Computed values

With evGW0, we obtain for Rb2PdPt2Te4 (space group Fmmm) a calculated band gap of 1.20 eV.
With r²SCAN+rVV10, we obtain for tetragonal As4 Fe1 Ga3 (space group P4̄m2) a density of 5.29 g/cm³, an energy above competing phases of 101 meV/atom and a cohesive energy of 3.55 eV/atom.
With the Wannier-Mott model (on r²SCAN's masses and permittivity), we obtain for defect stannite HgIn₂Te₄ a radius of the exciton by the Wannier-Mott model of 77.1 Å and a binding energy of the exciton by the Wannier-Mott model of 0.010 eV.
Calculations on monoclinic Na₄P₂S₆ (sodium hexathiohypodiphosphate) (space group C2/m) with HSE06 yield a calculated band gap of 3.86 eV.
Calculations on NiAs-type TiTe (space group P63/mmc) with r²SCAN yield a volume of 21.4 Å³/atom. As measured, it has a volume of 20.34 Å³/atom (diffraction).
With r²SCAN+rVV10, we obtain for orthorhombic Ca2 Cu1 (space group Pnma) a share of sunlight that a flat surface absorbs of 26 %, a plasmonic quality −ε1/ε2 at 633 nm of 1.71 and a reflectance at 633 nm of 75 %.
Calculations on tetragonal Ca1 Ra1 Sr2 (space group P4/mmm) with r²SCAN yield an energy of formation of 0.05 eV/atom.
With r²SCAN+rVV10, we obtain for trigonal Mo2 S4 Sn9 (space group P3̄m1) an energy of formation of -0.25 eV/atom.